crystal & space group & case & method & remark & result & experiment \\
\hline
BiSbSe4 & P-1 & - & r²SCAN+D3(BJ) & - & atomic volume 28.8 Å3/atom & - \\
MgHgGe2P4 & I-4 & - & PET-OMAD-S (machine-learned potential) & - & lowest optical phonon frequency at Γ (imaginary shown as negative) 57.54 cm⁻¹ & - \\
Ag2ZnGeS2Se2 & Fmm2 & on the lattice of Ag2CdGeS2Se2 & HSE06 & - & calculated minimum vertical band gap 0.949 eV & - \\
SnSi7C2 & Imm2 & - & PBEsol & - & atomic volume 15.2 Å3/atom & - \\
MgHg3Se3Te & P3m1 & - & Hartree-Fock & - & calculated electronic band gap 5.40 eV & - \\
Ir4Co & R-3m & - & MACE-MPA-0 (machine-learned potential) & - & atomic volume 13.9 Å3/atom & - \\
RbTiBr3 & P6_3/mmc & -1.6% biaxial strain in the (11-20) plane & OFR2 & doubtful & DOS spin polarization near EF 77.86 % & - \\
Li2HgSiSTe3 & Cm & - & PBEsol & - & calculated electronic band gap 0.71 eV & - \\
NdIrSb & I41md & at 3 GPa & MS-B86bl & - & mean density of states in a window of roughly ±0.2 eV centred on EF 0.582 states/eV per atom; DOS spin polarization near EF 24.84 %; largest on-site spin moment 2.792 Bohr magnetons & - \\
SnHg3Se2Te2 & Cmm2 & - & BEEF-vdW & - & E_form -0.08 eV atom⁻¹ & - \\
C7H9N & C2/c & at 3 GPa & r²SCAN+D3(BJ) & doubtful: the cell isn't fully relaxed & calculated minimum vertical band gap 3.887 eV & - \\
C10H8BrN3O2 & P2_1/m & - & r²SCAN+rVV10 & - & calculated minimum vertical band gap 2.556 eV & - \\
TaWCoAl6 & P2 & - & PET-OMat-S (machine-learned potential) & - & atomic volume 15.2 Å3/atom & - \\
thortveitite (Sc2Si2O7) & - & - & SevenNet-l3i5 (machine-learned potential) & - & atomic volume 11.8 Å3/atom & volume = 11.47 Å³/atom (diffraction) \\
LiCd2InSe4 & I-42m & - & PBEsol & - & E_form -0.70 eV atom⁻¹ & - \\
Nb8Cd & I4/mmm & - & HISS & - & mean density of states in a window of roughly ±0.2 eV centred on EF 0.817 states/eV per atom & - \\
Ga5P2AsSb2 & I-4m2 & - & r²SCAN & - & calculated minimum vertical band gap 0.668 eV & - \\
MnSe & P-3m1 & +1% biaxial strain in the (0001) plane & r²SCAN+rVV10 & - & lattice parameter along the a axis 4.258 angstrom; lattice parameter c 6.267 angstrom; ρ 4.521 g/cc; ⟨dNN⟩ 2.543 angstrom; minimum first-shell coordination distance d_min of Mn 2.543 angstrom; maximum first-shell bond length around manganese 3.086 angstrom & MnSe (P-3m1): a = 4.3 Å (film, 1 layer, low-temperature STM); unstrained MnSe (Fm-3m): density = 5.45 g/cm³ \\
hexagonal BaF2 & - & at 4 GPa & PBEsol & - & electron band mass 0.56 mₑ & - \\
Ca2ZrPbO6 & P21/c & - & SevenNet-0 (machine-learned potential) & - & VRH shear modulus G 61.13 GPa; E_VRH 157.7 GPa; highest zone-center phonon frequency of the computed cell 654.5 cm⁻¹; polycrystalline Poisson's ratio ν (Hill average) 0.290; polycrystalline longitudinal elastic wave velocity vl 5.999 km/s; S-wave velocity of the polycrystalline material 3.264 km/s & - \\
2H-SrNiO3 & - & - & PBEsol & - & atomic volume 11.7 Å3/atom & - \\
NbCr3Al2C2 & P3m1 & - & PET-OMat-S (machine-learned potential) & - & E_form -0.24 eV atom⁻¹ & - \\
C6H6BFO2 & P2_1/c & +1% biaxial strain in the (010) plane & r²SCAN & doubtful & hole conductivity effective mass (directional harmonic mean) 3.835 mₑ & - \\
Hf2S2SeTe & P21/m & on the lattice of Pt2S2SeTe & HSE06 & - & calculated electronic band gap 0.00 eV & - \\
CaMg2S3 & C2/m & - & PBEsol & - & ε∞ (isotropic average) 5.489; n∞ (orientational average) 2.343 & - \\
LiGe2P3 & Cc & - & PBEsol+D3(BJ) & doubtful: it includes the strain energy of another functional's geometry & energy difference ΔE with respect to the Imm2 ordered configuration -7.250 meV/atom & - \\
SbAlO3 & R3m & - & LDA & - & electron band mass 0.42 mₑ & - \\
K2InBiCl6 & R3 & - & rMGGAC & - & calculated minimum vertical band gap 2.874 eV & - \\
SrNiRuGe2 & I-4m2 & -0.8% biaxial strain in the (100) plane & PBEsol & - & atomic volume 17.8 Å3/atom & - \\
Fe9Al2Ga & C2/c & - & MACE-MPA-0 (machine-learned potential) & - & VRH shear modulus G 67.19 GPa; E_VRH 178.2 GPa; highest zone-center phonon frequency of the computed cell 343.7 cm⁻¹; energy difference ΔE with respect to the Immm ordered configuration -0.097 meV/atom; polycrystalline Poisson's ratio ν (Hill average) 0.326; polycrystalline longitudinal elastic wave velocity vl 6.044 km/s & - \\
Hf3VSe8 & R-3m & - & HSE06+D3(BJ) & - & calculated electronic band gap 0.00 eV & - \\
Na2Sn2O5 & C2/m & - & LDA & - & electron band mass 0.28 mₑ & - \\